Computed values

Q: What does r²SCAN+SOC give for ordered In0.5Ga0.5Sb (Cm, #8) (remark: doubtful: it includes the strain energy of another functional's geometry)?
A: The formation energy is -0.2 eV/atom.

Q: What does SCAN give for AlGa2As2Sb (P3m1, #156)?
A: The formation energy is -0.3 eV/atom.

Task: estimate the HISS result for silicon disulfide (Pna2_1, #33) (ε_biax = +0.75% in the (001) plane).
Answer: volume 22 Å³/atom
As measured, unstrained SiS2 (I-42d) has a volume of 21.34 Å³/atom (diffraction).

Task: estimate the PET-OMAD-S (machine-learned potential) result for LaCu4Ag2 (I4/mmm, #139).
Answer: volume 16 Å³/atom